Calculated properties

LDA gives hcp Nb (space group P63/mmc) a V/N of 18 Å³/atom. When Nb (Im-3m) is measured, the volume is 18.56 Å³/atom (diffraction).

GGA-PBEsol predicts that tetragonal ordered BaAu3Si0.5Ge0.5 (space group P4mm) (at 4 GPa) has a V/N of 21 Å³/atom.

HSE06+D3(BJ) gives orthorhombic C2H3P5O2 (space group P212121) (remark: doubtful: it includes the strain energy of another functional's geometry) a ΔE_f of -0.1 eV/atom.

DD-r2SCANH gives SrPbZn2O2S2 (space group P3m1) (-1.2% uniaxial strain along [11-20]) a calculated bandgap energy of 3.8 eV.